r2SCAN predicts that monoclinic Ni3S4 (space group C2/m, no. 12) (using the Ni3Se4 cell parameters) has an electronic DOS in a window of about ±0.2 eV centered on the Fermi energy of 0.686 states/eV per atom.

r2SCAN predicts that rhombohedral PtCoTi2Si2 (space group R3m, no. 160) (using the Ti2CoNiSi2 cell parameters) has an electronic DOS in a window of about ±0.2 eV centered on the Fermi energy of 0.487 states/eV per atom, a modulus of rigidity (Hill average) of 54.87 GPa, an E_Hill of 152.4 GPa, a C11 of 298.4 GPa, a C12 of 190.3 GPa and a C13 of 192.0 GPa.

TPSS gives tetragonal CuAg9 (space group P4/m, no. 83) an electronic DOS in a window of about ±0.2 eV centered on the Fermi energy of 0.268 states/eV per atom.

MS0 gives rhombohedral LaYSbBi (space group R3m, no. 160) an electronic DOS in a window of about ±0.2 eV centered on the Fermi energy of 0.140 states/eV per atom.

MS2 gives hexagonal Mn2Ge (space group P6_3/mmc, no. 194) an electronic DOS in a window of about ±0.2 eV centered on the Fermi energy of 0.554 states/eV per atom, a spin polarisation near the Fermi level of -29.16 % and a maximum atom-resolved spin moment of 2.756 μ_B.

PBEsol predicts that hexagonal AuCaAs (space group P-6m2, no. 187) (+2.4% [1-100] uniaxial strain) has an electronic DOS in a window of about ±0.2 eV centered on the Fermi energy of 0.292 states/eV per atom, an average Fermi velocity of 4.507 10⁵ m/s, an energy relative to the unstrained structure of 3.493 meV atom⁻¹ and an axial stress under uniaxial loading (tensile positive) of 2.127 GPa.

AM05 gives monoclinic Ge3Si4C3 (space group Cm, no. 8) (ε_biax = +1.5% in the (100) plane, all other strains zero) an electronic DOS in a window of about ±0.2 eV centered on the Fermi energy of 0.095 states/eV per atom.

r2SCAN predicts that β′-RuTa (P = 4 GPa) has an electronic DOS in a window of about ±0.2 eV centered on the Fermi energy of 0.915 states/eV per atom and an average Fermi velocity of 5.172 10⁵ m/s.

PBEsol gives orthorhombic Hf3PO (space group Cmcm, no. 63) (using the Hf3PN cell parameters) an electronic DOS in a window of about ±0.2 eV centered on the Fermi energy of 0.535 states/eV per atom, a modulus of rigidity (Hill average) of 92.72 GPa, an E_Hill of 238.3 GPa, a Hill-averaged Poisson ratio of 0.285, a longitudinal sound velocity vl (polycrystalline) of 4.898 km/s and a speed of sound (shear waves, polycrystal) of 2.685 km/s.

LDA predicts that hexagonal Ga2Mo2C (space group P6_3/mmc, no. 194) (-1.6% [0001] uniaxial strain) has an electronic DOS in a window of about ±0.2 eV centered on the Fermi energy of 0.430 states/eV per atom.

Experimentally, Mn3Ge (P63/mmc) has an ordered moment of 2.5 μB (for Mn, roughly, at 100 K, by neutron diffraction, on a powder). Experimentally, unstrained Mn3Ge (D0_22, I4/mmm) has a magnetic anisotropy constant of 0.91 MJ/m³ (298 K). PBEsol gives cubic Mn3Ge (space group Pm-3m, no. 221) (-3% [001] uniaxial strain) an electronic DOS in a window of about ±0.2 eV centered on the Fermi energy of 1.100 states/eV per atom, an average Fermi velocity of 1.931 10⁵ m/s, a spin polarisation near the Fermi level of 56.97 %, a maximum atom-resolved spin moment of 1.682 μ_B, a MAE per atom (> 0 for easy axis) of 0.071 meV atom⁻¹ and a volumetric magnetocrystalline anisotropy Kmc (positive for easy axis, negative for easy plane) of 0.983 MJ/m³.

r²SCAN+D3(BJ) predicts that 1T-TiTe2 (+1% axial strain along [11-20] at fixed cross-section) has an electronic DOS in a window of about ±0.2 eV centered on the Fermi energy of 0.422 states/eV per atom, an average Fermi velocity of 3.933 10⁵ m/s, an energy relative to the unstrained structure of 0.657 meV atom⁻¹ and an axial stress under uniaxial loading (tensile positive) of 0.799 GPa.

r2SCAN gives Cu3In2Bi (space group Amm2) (at 5 GPa) an electronic DOS in a window of about ±0.2 eV centered on the Fermi energy of 0.315 states/eV per atom.

PBEsol predicts that rhombohedral Ni5Mn3 (space group R-3m, no. 166) (P = 2.5 GPa) has an electronic DOS in a window of about ±0.2 eV centered on the Fermi energy of 1.736 states/eV per atom and a spin polarisation near the Fermi level of -0.96 %.

SOGGA predicts that tetragonal Sn4NiPd (space group P4/mmm, no. 123) (+2.25% axial strain along [001] at fixed cross-section) has an electronic DOS in a window of about ±0.2 eV centered on the Fermi energy of 0.412 states/eV per atom, an energy relative to the unstrained structure of 4.719 meV atom⁻¹ and an axial stress under uniaxial loading (tensile positive) of 3.200 GPa.

PBEsol gives rhombohedral GaY2Sc2P5 (space group R-3m, no. 166) an electronic DOS in a window of about ±0.2 eV centered on the Fermi energy of 0.181 states/eV per atom.

r2SCAN gives rhombohedral Ti2Sc3N4 (space group R-3m, no. 166) an electronic DOS in a window of about ±0.2 eV centered on the Fermi energy of 0.382 states/eV per atom.

HSE06 gives tetragonal PdCeAs2 (space group P4/nmm, no. 129) an electronic DOS in a window of about ±0.2 eV centered on the Fermi energy of 0.644 states/eV per atom.

r2SCAN predicts that ZrIr2Si (space group Cmcm) has an electronic DOS in a window of about ±0.2 eV centered on the Fermi energy of 0.559 states/eV per atom.

LDA gives tetragonal AlGa6Li (space group P4/mmm, no. 123) (P = 10 GPa) an electronic DOS in a window of about ±0.2 eV centered on the Fermi energy of 0.307 states/eV per atom.

optB88-vdW predicts that trigonal MoTa2Se4Te2 (space group P3m1, no. 156) (+3% isotropic strain within the (0001) plane) has an electronic DOS in a window of about ±0.2 eV centered on the Fermi energy of 0.738 states/eV per atom.

r²SCAN+rVV10 gives orthorhombic Ni2Co4WMo (space group Cmmm, no. 65) (ε_biax = +2.4% in the (010) plane, all other strains zero) an electronic DOS in a window of about ±0.2 eV centered on the Fermi energy of 1.139 states/eV per atom, an energy relative to the unstrained structure of 24.26 meV atom⁻¹ and an average of the two in-plane principal stresses (tension taken as positive) of 13.45 GPa.

SCAN predicts that monoclinic Al2NiCu4Ag (space group Pm, no. 6) (using the AgCu4NiSn2 cell parameters) has an electronic DOS in a window of about ±0.2 eV centered on the Fermi energy of 0.396 states/eV per atom.

HSE06 predicts that rhombohedral GaAl (space group R-3m, no. 166) (ε_biax = -1.5% in the (0001) plane, all other strains zero) has an electronic DOS in a window of about ±0.2 eV centered on the Fermi energy of 0.328 states/eV per atom and an average Fermi velocity of 16.32 10⁵ m/s.

r2SCAN predicts that orthorhombic Pt7Rh2 (space group Fmmm, no. 69) has an electronic DOS in a window of about ±0.2 eV centered on the Fermi energy of 1.857 states/eV per atom, a modulus of rigidity (Hill average) of 76.32 GPa, an E_Hill of 209.5 GPa, a Hill-averaged Poisson ratio of 0.372, a longitudinal sound velocity vl (polycrystalline) of 4.398 km/s and a speed of sound (shear waves, polycrystal) of 1.984 km/s.

SOGGA gives trigonal Sn4InCu2Au (space group P-3m1, no. 164) an electronic DOS in a window of about ±0.2 eV centered on the Fermi energy of 0.440 states/eV per atom.

PBEsol predicts that hexagonal AlPd3AuNi (space group P-6m2, no. 187) has an electronic DOS in a window of about ±0.2 eV centered on the Fermi energy of 0.495 states/eV per atom.

HSE06 gives orthorhombic Rh2Cu2WMo (space group Imm2, no. 44) an electronic DOS in a window of about ±0.2 eV centered on the Fermi energy of 0.711 states/eV per atom.

r2SCAN predicts that cubic GaMnIrFe (space group F-43m, no. 216) has an electronic DOS in a window of about ±0.2 eV centered on the Fermi energy of 0.784 states/eV per atom, an average Fermi velocity of 3.543 10⁵ m/s, a spin polarisation near the Fermi level of -53.04 % and a maximum atom-resolved spin moment of 3.670 μ_B.

HSE12+SOC gives tetragonal NiTi2Si2 (space group P4/mbm, no. 127) (using the Ti2IrSi2 cell parameters) an electronic DOS in a window of about ±0.2 eV centered on the Fermi energy of 0.296 states/eV per atom.

PBEsol+SOC gives trigonal Ni2PtMo6 (space group P-3m1, no. 164) an electronic DOS in a window of about ±0.2 eV centered on the Fermi energy of 1.075 states/eV per atom.

r²SCAN+D3(BJ)-ATM gives cubic Ga2Ca6O (space group Fm-3m, no. 225) an electronic DOS in a window of about ±0.2 eV centered on the Fermi energy of 1.019 states/eV per atom.